Computed values

We ran hybrid DFT (HSE06) on 3R-LaCuO$_{2}$ (-1.6% (10-10) biaxial strain) and found that its calculated min. direct gap is 3.895 eV, its energy difference ΔE with respect to the unstrained lattice is 5.944 meV per atom and its half-trace of the in-plane stress tensor (compression negative) is -3.336 GPa. When La$_{2}$CdPtO$_{6}$ in R-3, #148 ([1-100] axis strained uniaxially by -2.4%) is calculated with GW (G0W0@r²SCAN), the calculated min. direct gap is 3.357 eV. When CCl4 in I-42m is calculated with TASK, the calculated min. direct gap is 5.524 eV. Measurements on GaS (3-layer polytype, R-3m) find a band gap of 2.55 eV (film, room-temperature photoluminescence). When GaS in R-3m, #166 (under uniaxial strain of +2.4% in the [11-20] direction, other dimensions fixed) is calculated with HSE06+D3, the calculated min. direct gap is 2.383 eV, the hole eff. mass (directional harmonic avg.) is 0.533 m₀, the energy difference ΔE with respect to the unstrained lattice is 4.332 meV per atom and the axial stress under uniaxial loading (tensile positive) is 2.951 GPa. When GaAl3N2As2 in Cm (-0.5% biaxial strain in the (010) plane) is calculated with hybrid DFT (HSE06), the calculated min. direct gap is 0.767 eV. We ran hybrid DFT (HSE06) on Rb$_{2}$TeO$_{2}$F$_{4}$ in I4/m, #87 ([100] axis strained uniaxially by -0.75%) and found that its calculated min. direct gap is 5.383 eV, its median photon energy hν for optical transitions is 14.93 eV, its energy difference ΔE with respect to the unstrained lattice is 0.133 meV per atom and its axial stress under uniaxial loading (tensile positive) is -0.102 GPa. When P2-NaCoO$_{2}$ (strained +3% in shear between [1-100] and [0001]) is calculated with LMBJ, the calculated min. direct gap is 4.738 eV. We ran GW (G0W0@r²SCAN) on Sn3Ge3Se5Te in P4mm (+1.6% biaxial strain in the (001) plane) and found that its calculated min. direct gap is 0.600 eV.